Calculated properties

Within DFT-PBEsol, substitutional iridium (Ir$_{Ni}$) in hcp nickel (4.17% Ir) is found to have a N(E) within ~0.4 eV of E$_{F}$ of 1.641 states/eV per atom, a spin polarization near the Fermi level of -60.97 %, a M$_{tot}$ per cell of 15.06 μ_B and a highest spin moment of any atom of 0.709 μ_B.
Within TM, a (110)-oriented surface of NbMoCr$_{2}$C$_{2}$ [P4mm, no. 99] (6.5 Å film) is found to have a work function φ of 4.4 eV.
Within DFT-r2SCAN, Ba$_{2}$Zn [I4/mcm, no. 140] is found to have a lattice constant a of 8.185 Å, a c of 7.789 Å, a mass density of 4.329 g/cm3, an average nearest-neighbor distance of 3.535 Å and a closest atom–atom distance of 3.535 Å.
Within DFT-PBEsol, a (110) slab of Hf$_{5}$RuRh$_{4}$ (about 9 Å thick, with Cu for the outermost Rh) is found to have a N(E) within ~0.2 eV of E$_{F}$ of 1.017 states/eV per atom.
Within DFT (LDA), a (001)-oriented surface of rocksalt zirconium nitride (6.8 Å film) is found to have a N(E) within ~0.2 eV of E$_{F}$ of 0.315 states/eV per atom.
A nanosheet of HfTaSe$_{2}$Te$_{2}$ [P2/m, no. 10] (2 layers) was studied in HSEsol, where its N(E) within ~0.2 eV of E$_{F}$ equals 0.375 states/eV per atom.
Within DFT-r2SCAN, cadmium on the thallium site (Cd$_{Tl}$) in TlHgCl$_{3}$ [Pnma, no. 62] (1 in 8) (remark: doubtful: the result may have an error that comes from the set-up or the analysis) is found to have a doped-site bond distance d$_{avg}$, averaged over the 8 nearest neighbours of 3.084 Å.
Within DFT-HSE06, Ta$_{2}$Nb$_{3}$Te$_{4}$ [Cm, no. 8] (remark: doubtful: the cell and its end members may not have kept one structure) is found to have a ΔE$_{mix}$ vs. I4/m Nb$_{5}$Te$_{4}$ and I4/m Ta$_{5}$Te$_{4}$ of 9.406 meV/atom.
The (110) surface of WCrB2 [I41md] (6.4 Å film) was studied in MS1 (remark: doubtful: it includes the strain energy of another functional's geometry), where its surface energy equals 2.7 J/m2.
Si substituting for Ga (6-fold site) in SrNiGa3 [I4mm] (6.67% Si) was studied in DFT-HSE06, where its N(E) within ~0.4 eV of E$_{F}$ equals 0.380 states/eV per atom.
Within DFT-r2SCAN, a (010)-oriented surface of CuCd$_{2}$InSe$_{4}$ [Cm, no. 8] (6.3 Å film) is found to have a calculated minimum direct energy gap of 0.754 eV. Experiment gives bulk CuCd2InSe4 (alloy, F-43m) a band gap of 1.05 eV.
A neutral vacant indium site (Va$_{In}$) (site 2 of 2) in Sc$_{3}$In$_{3}$Ga$_{2}$N$_{8}$ [C2/m, no. 12] (48-atom cell, from the pure elements) was studied in r2SCAN+D3(BJ)-ATM, where its defect formation enthalpy ΔH$_{f}$ equals 4.6 eV.
A neutral sulfur-on-copper antisite (S$_{Cu}$) in copper thiophosphate [P$\bar{4}$3m, no. 215] (32-atom cell) was studied in DFT-r2SCAN, where its mean outward relaxation of the nearest neighbours around the defect equals 0.191 Å and its maximum displacement of a host atom from its unrelaxed position equals 0.932 Å.
Within DFT-HSE06, zinc on the palladium site (Zn$_{Pd}$) (site 2 of 3) in IrPd$_{5}$ [P$\bar{6}$m2, no. 187] (1 in 45) is found to have a N(E) within ~0.4 eV of E$_{F}$ of 1.207 states/eV per atom.
Within DFT-PBEsol, a (100)-oriented surface of CoVS$_{3}$ [P2$_{1}$/m, no. 11] (17.5 Å film) is found to have a surface energy of 0.9 J/m2.
Within DFT-r2SCAN, a (11$\bar{2}$0)-oriented surface of RbSnInCl$_{6}$ [P312, no. 149] (7.0 Å film) is found to have an ionisation energy of 7.1 eV.